crystal, space group, system, experiment, method, result
Re2Cr, P-3m1, -, -, MACE-MPA-0 (machine-learned potential), second-order elastic constant C44 45.44 GPa; Poisson's ratio (Voigt–Reuss–Hill average) 0.375; longitudinal wave velocity of the polycrystalline aggregate 4.403 km/s; polycrystalline shear wave velocity 1.966 km/s; Debye temperature from elastic wave velocities 272.5 K
hcp Pt, P63/mmc, -, Pt (Fm-3m): volume 15.08 Å³/atom (diffraction), PET-OMAD-S (machine-learned potential), volume per atom 15.1 Å³ per atom
ordered Ge1.5Si1.5N4, Pm, uniaxial [001] strain of +0.5%, -, PBEsol, maximum first-shell Ge–neighbour separation r_max 1.881 Å; mean lateral strain ε_lat -0.146 %
ordered Hf0.75Zr0.25O2, Cmmm, at p = 5 GPa, -, optB88-vdW, conduction-band effective mass 0.97 m0